DFT results

When rhombohedral Zr₂CN (R3̄m, #166) is calculated with DFT-r2SCAN, the volume is 12.6 Å³ per atom. When monoclinic ThRb₂Br₆ (P2₁/c, #14) is calculated with r²SCAN+rVV10, the volume is 37.2 Å³ per atom. When hexagonal Ga₂Pd₃Ba (P6/mmm, #191) is calculated with DFT-r2SCAN, the volume is 19.3 Å³ per atom. When orthorhombic gadolinium hydroxide (Cmc2₁, #36) is calculated with r²SCAN+rVV10, the volume is 8.6 Å³ per atom. In experiments on Gd(OH)3 (P63/m), the volume is 9.00 Å³/atom (diffraction). We ran r²SCAN+rVV10 on Co3O4 (Fd-3m) and found that its volume is 9.2 Å³ per atom. Measurements on Co3O4 (Fd-3m) find a volume of 9.43 Å³/atom (296 K, diffraction). When hexagonal PbIr₃LaB (P6/mmm, #191) is calculated with DFT-r2SCAN, the volume is 17.4 Å³ per atom. We ran r²SCAN+rVV10 on RbNaHfTe3 (C2/c) and found that its volume is 36.6 Å³ per atom. We ran DFT-r2SCAN on hexagonal NiScP (P6̄2m, #189) and found that its volume is 13.9 Å³ per atom. We ran r²SCAN+rVV10 on K2SrCdBi2 (Pmc21) and found that its volume is 34.9 Å³ per atom. We ran r²SCAN+rVV10 on triclinic V₂Ni₅O₁₀F₂ (P1̄, #2) and found that its volume is 10.6 Å³ per atom. We ran r²SCAN+rVV10 on LiMnGaAs2 (Pmmn) and found that its volume is 20.1 Å³ per atom. When tetragonal potassium hexachloromolybdate(IV) (I4/mmm, #139) is calculated with r²SCAN+rVV10, the volume is 25.8 Å³ per atom. Experimentally, K2MoCl6 (Fm-3m) has a volume of 26.55 Å³/atom (diffraction). We ran DFT-r2SCAN on orthorhombic FeMnLuO₄ (Imma, #74) and found that its volume is 12.1 Å³ per atom. When tetragonal Ga₂BeNi₃ (P4/mmm, #123) is calculated with DFT-r2SCAN, the volume is 10.9 Å³ per atom. We ran r²SCAN+rVV10 on rhombohedral Y₄Ca₃Te₉ (R3̄m, #166) and found that its volume is 33.6 Å³ per atom. When hexagonal Co₆MgP₄ (P6̄m2, #187) is calculated with DFT-PBE, the volume is 11.4 Å³ per atom. In the lab, Co6MgP4 (P-6m2) shows a volume of 11.62 Å³/atom (diffraction).